## gallium(II) oxide (space group Imm2, #44), under uniaxial strain of +0.5% in the [010] direction
revPBE0 results
computed band gap: 3.56 eV

## orthorhombic osmium diboride, biaxially strained by -2% in the (001) plane
rMS-RPBEl results
volume: 8.9 Å³/atom
expt.: unstrained OsB2 (Pmmn): volume 9.18 Å³/atom (diffraction)

## MoBiAs (space group C2/m)
HSE06 results
formation energy: 0.16 eV/atom

## NaGeAs (space group R3m, #160)
r2SCAN results
mean lattice thermal conductivity at 300 K: 5.215 W/(m K)
lattice thermal conductivity across the c axis at 300 K: 6.835 W/(m K)
mean lattice thermal conductivity at 300 K with a single isotope of each element: 5.341 W/(m K)

## K2PbHfTe4 (space group P2/m, #10), 2 GPa
BLYP results
volume: 35.7 Å³/atom

## BaPtCu4 (space group P-6m2, #187)
LDA results
density of states within about 0.2 eV of the Fermi level: 0.299 states/eV per atom

## CaMg3Se4 (space group Cm, #8)
r2SCAN+D3(BJ) results
volume: 27.9 Å³/atom

## NbNiCuAl (space group P63mc, #186)
r2SCAN results
resistivity at 300 K: 75.5 μΩ cm

## SnSi2Ge2 (space group Cm, #8)
r2SCAN results
volume: 23.8 Å³/atom

## MnCo4Ga3 (space group R-3m, #166), biaxially strained by -2.4% in the (0001) plane
PBEsol results
density of states within about 0.2 eV of the Fermi level: 0.518 states/eV per atom
spin polarisation near the Fermi level: 51.79 %
largest spin moment on one atom: 2.802 μB
energy relative to the unstrained cell: 18.31 meV/atom
mean in-plane stress, positive in tension: -11.09 GPa

## NaSe3 (space group Imm2, #44)
PBEsol results
density of states within about 0.2 eV of the Fermi level: 0.306 states/eV per atom
mean Fermi velocity: 5.452 10⁵ m/s
shear modulus (Hill average): 7.33 GPa
Young's modulus (Hill average): 19.57 GPa
Poisson's ratio (Hill average): 0.336
longitudinal speed of sound in a polycrystal: 2.609 km/s

## K3BrI2 (space group P-3m1, #164)
PBEsol+D3(BJ) results
volume: 37.3 Å³/atom

## LaAuMn2 (space group R3m, #160)
r2SCAN results
remark: not the ground state
magnetic moment: 1.92 μB/atom

## InGaSTe (space group P-3m1, #164)
r2SCAN+D3(BJ) results
computed band gap: 0.21 eV

## wurtzite-stannite Cu2CdSiSe4, under uniaxial strain of -1% in the [100] direction
DD-PBE0 results
computed smallest direct gap: 1.333 eV

## hafnium(IV) selenide (space group R-3m, #166), lattice fixed to that of TiSe2
rVV10 results
remark: without LO-TO splitting
highest zone-center phonon: 230 cm-1